Computed values

formula & symmetry & method & average volume per atom [Å3/atom] & experimental value \\
\hline
alpha-cesium chloride & Pm$\bar{3}$m & PBE & 37 & volume 34.84 Å³/atom (diffraction) \\